{"formula": "tetragonal CaTiO3", "sg": "I4/mcm", "xc": "HSE06", "computed smallest direct gap [eV]": 3.86, "expt.": "CaTiO3 (orthorhombic perovskite, Pnma): smallest direct gap 3.5 eV (Gamma-Gamma, approximate)"}
{"formula": "alpha-ZrNCl", "xc": "HSE06", "computed smallest direct gap [eV]": 2.91, "expt.": "ZrNCl (R-3m): smallest direct gap 3.4 eV (at an unstated temperature, by optical absorption)"}
{"formula": "Ga3AlO6", "sg": "R3", "xc": "HSE06", "computed smallest direct gap [eV]": 5.39, "expt.": "Al0.5Ga1.5O3 (alloy, monoclinic beta, C2/m): band gap 5.15 eV (film, XPS energy loss onset)"}
{"formula": "SnGeO2", "sg": "Pc", "xc": "vdW-DF3-opt2", "computed smallest direct gap [eV]": 2.21}
{"formula": "Be2SiS4", "sg": "I-4", "xc": "HSE06", "computed smallest direct gap [eV]": 3.54}
{"formula": "PbBrCl", "sg": "Pnma", "xc": "HSE06", "computed smallest direct gap [eV]": 4.55}
{"formula": "CrCl2", "sg": "C2/m", "xc": "HSE06+D3", "computed smallest direct gap [eV]": 3.32, "theoretical density [g/cm^3]": 3.11, "expt.": "CrCl2 (Pnnm): density 2.9 g/cm³ (298 K)"}
{"formula": "Ag2ZnBr4", "sg": "I-4", "xc": "r²SCAN", "computed smallest direct gap [eV]": 2.44}
{"formula": "Rb2CF6", "sg": "P-4", "xc": "HSE06", "computed smallest direct gap [eV]": 6.93}
{"formula": "Li4UO5", "sg": "I4/m", "xc": "HSE06", "computed smallest direct gap [eV]": 4.10}
{"formula": "PbSiF6", "sg": "R-3", "xc": "r²SCAN", "computed smallest direct gap [eV]": 6.94}
{"formula": "KGeI3", "sg": "R3c", "xc": "HSE06", "computed smallest direct gap [eV]": 1.82}
{"formula": "K2Cd2O3", "sg": "P21/c", "xc": "HSE06", "computed smallest direct gap [eV]": 1.93}
{"formula": "YOCl", "sg": "Pmmn", "xc": "r2SCAN+D4", "computed smallest direct gap [eV]": 5.57}
{"formula": "Cs3Bi2Cl9", "sg": "R3m", "xc": "HSE06", "computed smallest direct gap [eV]": 4.57, "expt.": "Cs3Bi2Cl9 (Pnma): smallest direct gap 4.42 eV (295 K, continuum onset)"}
{"formula": "Rb2TiCl4F2", "sg": "C2/m", "xc": "HSE06", "computed smallest direct gap [eV]": 3.54}
{"formula": "SnSiO3", "sg": "R-3", "xc": "r2SCAN+rVV10", "computed smallest direct gap [eV]": 3.24}
{"formula": "HfZrTe2O8", "sg": "Pnc2", "xc": "HSE06", "computed smallest direct gap [eV]": 4.12}
{"formula": "CaYOF3", "sg": "P4/nmm", "xc": "HSE06", "computed smallest direct gap [eV]": 6.67}
{"formula": "Au2ZrBr6", "sg": "C2/m", "xc": "HSE06", "computed smallest direct gap [eV]": 2.30}
{"formula": "Ba2TeI3", "sg": "P-1", "xc": "HSE06", "computed smallest direct gap [eV]": 2.63}
{"formula": "KLi2Bi", "sg": "Fm-3m", "xc": "HSE06+D3", "computed smallest direct gap [eV]": 1.81, "theoretical density [g/cm^3]": 4.95, "E_hull (compound itself excluded from the hull) [meV per atom]": 45}
{"formula": "Li2TiCl6", "sg": "P-31m", "xc": "r2SCAN+rVV10", "computed smallest direct gap [eV]": 2.42}
{"formula": "Cs2SeBr6", "sg": "Fm-3m", "xc": "HSE06", "computed smallest direct gap [eV]": 2.76}